How well do first-principles methods describe BaLa2BeO5 (P21/c)?

Volume: measured: 14.01 Å³/atom (diffraction) | calculated: r²SCAN 14.09 Å³/atom